| Formula | Space group | Theory | Volume [Å³/atom] | expt. |
|---|---|---|---|---|
| B1-MoN | Fm-3m | CHGNet 0.3.0 (machine-learned potential) | 10 | MoN (P63mc): volume 10.01 Å³/atom (diffraction) |
| C16H14IN3Se2 | P1 | r2SCAN+D3(BJ) | 12 | - |